DFT results

FeNi3 in Pmmn, orthorhombic, under biaxial strain of +2% in the (001) plane by PET-OMat-S (machine-learned potential) -> mean atomic volume 11.3 Å³ per atom [experiment: unstrained FeNi3 (Pm-3m): volume = 11.14 Å³/atom (diffraction)]
S3Sb4Te3 in C2/m, monoclinic, under 1 GPa by PBE+D3(BJ) -> d_max from Sb to its first coordination shell 3.044 angstrom, volume strain εV -2.548 %
CeNiSn in P63/mmc by PET-OMat-S (machine-learned potential) -> mean atomic volume 22.1 Å³ per atom [experiment: CeNiSn (Pnma): volume = 21.77 Å³/atom (diffraction)]
ScCuS2 in P3m1, -2.4% uniaxial strain along [0001], other dimensions held by RPBE -> strain energy 4.924 meV atom⁻¹, stress along the uniaxial loading direction (positive for tension) -3.343 GPa